Computed values

## ZrTaSi2 (Pm, no. 6)
MACE-MPA-0 (machine-learned potential) results
shear modulus (Hill average): 101.4 GPa
Young's modulus (Hill average): 254.4 GPa
Poisson's ratio (Hill average): 0.255
longitudinal speed of sound in a polycrystal: 6.085 km/s
transverse speed of sound in a polycrystal: 3.491 km/s
elastic Debye temperature: 454.6 K

## Sr2ZrTaO6 (P4/mmm)
MACE-MPA-0 (machine-learned potential) results
energy of formation: -3.18 eV/atom

## KAlF4 (I-4m2), +4.5% shear strain between [100] and [001]
PBE results
mean electronic relative permittivity: 1.820

## Li2AgIn (F-43m, no. 216)
AM05 results
density of states within about 0.2 eV of the Fermi level: 0.327 states/eV per atom
mean Fermi velocity: 10.22 10⁵ m/s

## NaPSSe (R3m, no. 160)
PET-OMAD-S+D3(BJ) (machine-learned potential) results
bulk modulus: 57 GPa

## Bi2AlFeO6 (R3, no. 146), ε_[0001] = -1.5%, uniaxial
PBEsol results
remark: not the ground state
largest spin moment on one atom: 3.949 μB
energy relative to the unstrained cell: 1.403 meV/atom
uniaxial stress, positive in tension: -2.394 GPa

## Ti4PdPt3Ge4 (P-43m, no. 215)
PET-MAD-S 1.6 (machine-learned potential) results
bulk modulus: 144 GPa

## LiPd2Sn (Fm-3m, no. 225)
BLYP results
elastic constant C44: 38.74 GPa
Poisson's ratio (Hill average): 0.409

## matlockite-type BaFI (P4/nmm)
PBEsol results
remark: doubtful
hole mass (harmonic mean over directions): 0.849 m_e

## ordered Sn0.5Si0.5O2 (Cmmm, no. 65), biaxial ε∥ = +2.4%, (001) plane
LDA results
energy relative to the unstrained cell: 14.23 meV/atom
mean in-plane stress, positive in tension: 9.244 GPa

## ZrSeTe, 2D sheet, lattice parameters set to MoSeTe values
PBE results
work function: 4.57 eV

## K3TaO8 (I-42m)
r2SCAN+D3(BJ)-ATM results
mean electron mass: 1.50 m_e

## W2NbCrN4 (P3m1), -1% biaxial strain in the (0001) plane
r2SCAN results
lattice constant a: 2.812 Å
lattice constant c: 22.57 Å
density: 12.22 g/cm³
mean distance to the nearest neighbour: 2.120 Å
shortest distance from Cr to its first shell of neighbours: 2.042 Å
longest distance from Cr to its first shell of neighbours: 2.092 Å

## In2BiBr (P-6m2)
rev-vdW-DF2 results
remark: doubtful
density of states within about 0.2 eV of the Fermi level: 0.101 states/eV per atom

## ZrSiO4 (Cmmm, no. 65), at a pressure of 6 GPa
revPBE results
calculated band gap: 1.50 eV
experiment: ZrSiO4 (I41/amd) at ambient pressure: band gap 7.1 eV (estimate from synchrotron-excited luminescence spectra)

## B20 MnSi (P213), -0.5% biaxial strain in the (001) plane
vdW-DF-cx results
net moment: 0.47 μB/atom
experiment: unstrained MnSi (P213): saturation moment per atom 0.2 μB (magnetization measurement)

## WSeS (P-6m2, no. 187)
PBE results
calculated band gap: 0.55 eV
experiment: WSeS (P3m1): optical gap 1.89 eV (film, 1 layer, 4 K, reflectance contrast and photoluminescence)

## KNaFeF4 (I4mm, no. 107), at a pressure of 12 GPa
PET-OMat-S (machine-learned potential) results
volume: 12.7 Å³/atom

## WMoN2 (Pmc21), -3% biaxial strain in the (100) plane
LAK results
density of states within about 0.2 eV of the Fermi level: 0.318 states/eV per atom

## ordered Hf0.5Zr0.5O2 (P21/c, no. 14)
PBEsol results
energy relative to the Pban structure: 29.83 meV/atom

## MgCuO2 (P4mm)
rev-vdW-DF2 results
energy of formation: -1.52 eV/atom

## ThGa (Pm-3m)
r2SCAN results
density of states within about 0.2 eV of the Fermi level: 1.260 states/eV per atom
mean Fermi velocity: 4.448 10⁵ m/s
energy relative to the Pnma structure: 224.0 meV/atom

## Cd2CrO4 (Fmmm, no. 69)
r2SCAN results
remark: not the ground state; doubtful: it includes the strain energy of another functional's geometry
energy of formation: -1.46 eV/atom

## AuBiSe2 (P3m1, no. 156), lattice parameters set to AuBiS2 values
PBE+D3(BJ) results
mean distance to the nearest neighbour: 2.698 Å
mean distance from the Se site to its first shell of neighbours: 2.731 Å

## Mn3Co3In2 (P-4m2, no. 115)
PBEsol results
remark: doubtful
spin polarisation near the Fermi level: -49.99 %

## KInSe2 (P-4m2)
SevenNet-l3i5 (machine-learned potential) results
remark: doubtful: the cell is unstable against strain in DFT
elastic constant C44: 2.79 GPa
Poisson's ratio (Hill average): 0.385
longitudinal speed of sound in a polycrystal: 2.941 km/s
transverse speed of sound in a polycrystal: 1.270 km/s
elastic Debye temperature: 128.0 K

## 27R-SiC (R3m)
PBEsol results
lattice constant a: 3.078 Å
lattice constant c: 68.00 Å
density: 3.221 g/cm³
mean distance to the nearest neighbour: 1.885 Å
shortest distance from C to its first shell of neighbours: 1.884 Å
longest distance from C to its first shell of neighbours: 1.894 Å
experiment: a = 3.073, c = 67.86 Å (27R), density 3.21 g/cm³ (27R)

## ordered InP0.5As0.5 (F-43m, no. 216)
LAK results
remark: doubtful: it includes the strain energy of another functional's geometry
energy of formation: -0.44 eV/atom

## ordered Hf0.5Zr0.5S2 (P-4m2, no. 115)
vdW-DF results
energy of formation: -1.65 eV/atom

## ordered PbZr0.5Ti0.5O3 (Pmm2, no. 25), (001)-plane biaxial strain: -2.25%, cell clamped out of plane
PBE results
calculated smallest direct gap: 2.327 eV

## Li2SrNb2O7 (I4/mmm)
LDA results
volume: 11.4 Å³/atom
experiment: volume 11.76 Å³/atom (diffraction)

## Hf3Ni2Si3 (Cmcm, no. 63), biaxial ε∥ = +1%, (001) plane
LDA results
longest distance from Si to its first shell of neighbours: 2.804 Å